BiOI (space group Pnma, #62) by HSE06@PBE → calculated smallest direct gap 2.946 eV; vs expt.: BiOI (P4/nmm): smallest direct gap = 1.94 eV (298 K, optical absorption)
TiMoS3 (space group P21/m), -1.5% biaxial strain in the (001) plane by GFN1-xTB (tight binding) (remark: doubtful: it relaxed to a cell whose proportions differ from the given one's by over 8%) → density of states within about 0.2 eV of the Fermi level 2.124 states/eV per atom, energy relative to the unstrained cell 1.979 meV/atom, mean in-plane stress, positive in tension -1.254 GPa
Y<sub>2</sub>BiP<sub>3</sub> (space group P-6m2, #187) by PET-MAD-S 1.6 (machine-learned potential) → shear modulus (Hill average) 41.00 GPa, Young's modulus (Hill average) 104.7 GPa, elastic constant C11 126.2 GPa, elastic constant C12 49.74 GPa, elastic constant C13 46.15 GPa, elastic constant C33 173.8 GPa
TiO<sub>2</sub> (space group Fd-3m, #227), ε<sub>biax</sub> = +1.2% in the (001) plane by Buckingham (force field) → energy relative to the unstrained cell 0.639 meV/atom, mean in-plane stress, positive in tension 0.338 GPa
AlIn3O6 (space group R3) by PET-OMAD-S (machine-learned potential) → volume 11.6 Å³/atom
NbMoN<sub>2</sub> (space group P-6m2, #187) by PBE → lowest optical phonon at the zone centre (negative if imaginary) 136.5 cm⁻¹
ordered K<sub>1.5</sub>Na<sub>0.5</sub>CrO<sub>4</sub> (space group P-3m1, #164), uniaxial strain ∥ [0001]: -3% by PBE → energy relative to the unstrained cell 3.417 meV/atom, uniaxial stress, positive in tension -2.123 GPa
Heusler TiAlRu<sub>2</sub> (space group Fm-3m, #225) by r²SCAN → bulk modulus 228 GPa
rock-salt AgCl (space group Fm-3m, #225), ε<sub>biax</sub> = +3% in the (110) plane by PET-OMAD-S (machine-learned potential) → energy relative to the unstrained cell 4.328 meV/atom, mean in-plane stress, positive in tension 1.155 GPa
ordered Sn<sub>0.5</sub>Si<sub>0.5</sub>C (space group P-4m2, #115) by vdW-DF-cx → volume 13.2 Å³/atom
hexagonal CdS by Stillinger-Weber (force field) → volume 24.8 Å³/atom; vs expt.: volume = 25.12 Å³/atom (diffraction)
HgZnSb (space group P4/nmm), on the lattice of NaZnSb by r²SCAN → density of states within about 0.2 eV of the Fermi level 0.390 states/eV per atom
ordered Ba<sub>0.5</sub>Sr<sub>0.5</sub>HfO<sub>3</sub> (space group Fm-3m, #225) by PBEsol → density 8.036 g/cm³, mean distance to the nearest neighbour 2.232 Å, lattice constant a 8.244 Å, mean distance from the Hf site to its 6 nearest neighbours 2.061 Å
ordered Sn<sub>0.125</sub>Ge<sub>0.125</sub>Si<sub>0.75</sub> (space group R3m, #160) by GFN1-xTB (tight binding) → shear modulus (Hill average) 36.69 GPa, Young's modulus (Hill average) 95.83 GPa, elastic constant C11 135.9 GPa, elastic constant C12 60.90 GPa, elastic constant C13 52.97 GPa, elastic constant C33 135.9 GPa
HgSiSb<sub>2</sub> (space group R3m, #160), external pressure of 1.5 GPa by PBE → volume 31.2 Å³/atom
B<sub>8</sub>NAs<sub>4</sub>Sb<sub>3</sub> (space group P3m1, #156) by PBEsol → density of states within about 0.4 eV of the Fermi level 0.087 states/eV per atom